Computed values

r2SCANh run on Zn2CaN2 (P-3m1, No. 164) finished: calculated smallest valence-to-conduction band separation at the same k-point = 1.81 eV [experimental value: band gap = 1.92 eV (trigonal, isostructural to CaMg2N2, ceramic, 300 K, photoluminescence)]
DFT-r2SCAN run on scheelite-type MoPbO4 finished: a-axis length = 5.458 angstrom, c-axis lattice parameter = 12.068 angstrom [experimental value: a = 5.47, c = 12.18 Å (scheelite)]
LAK run on cubic Laves phase Al2Lu (Fd-3m, No. 227) finished: mean atomic volume = 19.3 Å³ per atom
vdW-DF3-opt2 run on CdNa2Ge2Se6 (Cc, No. 9) finished: E_form = -0.57 eV atom⁻¹